{"formula": "Ru4V5W", "sg": "P4/mmm, no. 123", "xc": "PET-MAD-S 1.6 (machine-learned potential)", "formation energy [eV per atom]": -0.29}
{"formula": "ordered EuRhAl4Si0.5Ge1.5", "sg": "I4mm, no. 107", "xc": "DFT (PBEsol)", "density of states within about 0.4 eV of the Fermi level [states/eV per atom]": 0.635, "spin polarisation near the Fermi level [%]": 63.47, "largest spin moment on one atom [μB]": 6.518, "energy of mixing from EuRhAl4Si2 and EuRhAl4Ge2 in the P4/mmm structure [meV/atom]": 0.416}
{"formula": "Hf2MgZr", "sg": "P4mm, no. 99", "xc": "DFT (PBEsol)", "elastic Debye temperature [K]": 253.1}
{"formula": "PbSnO3", "sg": "P4mm", "measured": "PbSnO3 (Fd-3m): volume 15.39 Å³/atom (diffraction)", "xc": "DFT (PBEsol)", "volume [Å³ per atom]": 13.7}
{"formula": "Ge3Si5Sn4", "sg": "Pm, no. 6", "case": "Bi_Sn (next to 2 Si and 2 Sn), 1 out of 8", "xc": "PBEsol+D3(BJ)", "calculated gap between filled and empty levels [eV]": 0.000}
{"formula": "Br6LiRb2V", "sg": "P-3m1, no. 164", "case": "neutral Li_i, 30-atom host supercell", "xc": "r2SCAN meta-GGA", "largest shift of a host atom [Å]": 0.727}
{"formula": "Pt2RhTi3", "case": "(110) surface slab, ~8 Å thick ({110} of the parent tetragonal lattice)", "xc": "DFT (PBEsol)", "lattice constant a [Å]": 3.983, "lattice constant b [Å]": 11.19, "mean distance to the nearest neighbour [Å]": 2.668, "height between the outermost atoms [Å]": 6.330}
{"formula": "Ag3Te", "sg": "Pm-3m, no. 221", "case": "(111) surface plane, slab thickness = 9.8 Å", "xc": "r2SCAN meta-GGA", "density of states within about 0.2 eV of the Fermi level [states/eV per atom]": 0.202}
{"formula": "CNTa2", "sg": "P-6m2, no. 187", "case": "(11-20) surface plane, slab thickness = 7.4 Å", "xc": "r2SCAN meta-GGA", "work function [eV]": 4.58}
{"formula": "TaMo3", "sg": "P4/mmm", "case": "neutral Mo vacancy (site 4 of 4), 32-atom cell", "xc": "r2SCAN+SOC", "density of states within about 0.4 eV of the Fermi level [states/eV per atom]": 0.594}
{"formula": "CGeSi", "sg": "I4_1md, no. 109", "case": "(110) surface plane, slab thickness = 14.2 Å", "xc": "HSE06 hybrid DFT", "calculated band gap [eV]": 0.47}
{"formula": "Ag2CoCu3", "sg": "P-3m1, no. 164", "xc": "r2SCAN meta-GGA", "density of states within about 0.2 eV of the Fermi level [states/eV per atom]": 0.412, "spin polarisation near the Fermi level [%]": -34.77, "shear modulus (Hill average) [GPa]": 43.81, "Young's modulus (Hill average) [GPa]": 118.9, "elastic constant C11 [GPa]": 227.8, "elastic constant C12 [GPa]": 113.1}